Calculated properties

Formula; Space group; Case; observed; Method; Remark; Result
Ga4SbAs3; Cm, No. 8; under uniaxial strain of +3% in the [001] direction, other dimensions fixed; GaAs0.75Sb0.25 (alloy, F-43m): band gap = 1.08 eV (film, 300 K, photoemission); HSE06 hybrid DFT; -; "calculated smallest direct gap 0.272 eV; energy relative to the unstrained cell 8.703 meV/atom; uniaxial stress, positive in tension 3.821 GPa"
W3MoO12; Pmm2; -; -; GGA-PBEsol; without LO-TO splitting; highest zone-center phonon frequency 1027 cm-1
La4Ag3Au; P4/mmm, No. 123; at 2 GPa; -; r2SCAN meta-GGA; -; "lattice constant a 3.770 Å; lattice constant c 15.00 Å; density 8.381 g/cm³; mean distance to the nearest neighbour 3.241 Å; shortest distance from Au to its first shell of neighbours 3.224 Å; longest distance from Au to its first shell of neighbours 3.224 Å"
Cs2RhI5; P4/mmm, No. 123; -; -; WC; doubtful; density of states within about 0.2 eV of the Fermi level 1.266 states/eV per atom
V2W2Mo3; C2/m; -; -; SCAN+rVV10; -; formation energy -0.12 eV/atom
CuPb4S2Te3; I4mm, No. 107; -; -; PET-OMat-S (machine-learned potential); without LO-TO splitting; highest zone-center phonon frequency 207 cm-1
Ti3Re8Al; P3m1, No. 156; -; -; MACE-MPA-0 (machine-learned potential); -; "shear modulus (Hill average) 80.57 GPa; Young's modulus (Hill average) 220.6 GPa; elastic constant C11 421.5 GPa; elastic constant C12 237.2 GPa; elastic constant C13 200.3 GPa; elastic constant C33 413.0 GPa"
LaLiCdAs2; P3m1, No. 156; -0.75% biaxial strain parallel to (0001); -; r2SCAN meta-GGA; -; volume 23.8 Å³/atom
Pb7S5Se2; C2/m, No. 12; -; -; r2SCAN meta-GGA; -; volume 27.4 Å³/atom
Nb5Ir; Cmmm, No. 65; at 8 GPa; -; LDA (VWN); -; density of states within about 0.2 eV of the Fermi level 0.589 states/eV per atom
C4H6N4O3S2; P-1, No. 2; -; volume = 10.81 Å³/atom (100 K, diffraction); MACE-MPA-0+D3(BJ) (machine-learned potential); doubtful: it relaxed to a cell whose proportions differ from the given one's by over 8%; volume 11.5 Å³/atom
ZnH2; Pbcn; -; -; GGA-PBEsol; -; volume 8.3 Å³/atom
Ta4Pd; Fmmm, No. 69; -; -; EAM (force field); doubtful: it relaxed to a cell whose proportions differ from the given one's by over 8%; "shear modulus (Hill average) 55.37 GPa; Young's modulus (Hill average) 150.6 GPa; Poisson's ratio (Hill average) 0.360; longitudinal speed of sound in a polycrystal 4.031 km/s; transverse speed of sound in a polycrystal 1.886 km/s; elastic Debye temperature 242.5 K"
Zr3TiIn2C2; P3m1, No. 156; -; -; SevenNet-l3i5 (machine-learned potential); -; formation energy -0.71 eV/atom
Pd3Bi; I4/mmm, No. 139; -; -; RPA@r2SCAN; -; formation energy -0.29 eV/atom
Hf4Se7Te; P3m1, No. 156; -3% biaxial strain parallel to (0001); -; HSE06+D3(BJ); -; density of states within about 0.4 eV of the Fermi level 0.129 states/eV per atom